First-principles data

orthorhombic SnAs4O12 in Pbcn was studied in PBE0, where its Eg (PBE0) equals 4.95 eV.
Within PBE0, chalcopyrite silver gallium sulfide is found to have an Eg (PBE0) of 2.91 eV. When it is measured, the band gap is 2.62 eV (298 K).
GeAs4O12 in Pbcn was studied in PBE0, where its Eg (PBE0) equals 5.17 eV.
Within PBE0, Mg3ZnO4 in I4/mmm is found to have an Eg (PBE0) of 5.15 eV.
Within PBE0, trigonal MgZn4O5 in P3m1 is found to have an Eg (PBE0) of 3.41 eV. Experiment gives Mg0.2Zn0.8O (wurtzite, P63mc) a band gap of 3.58 eV (film, 300 K, UV-Vis transmittance and reflectance).
Within PBE0, tetragonal NaYW2O8 in I-4 is found to have an Eg (PBE0) of 6.19 eV.
trigonal BaZnO2 (barium zincate) in P3121 was studied in PBE0, where its Eg (PBE0) equals 4.65 eV.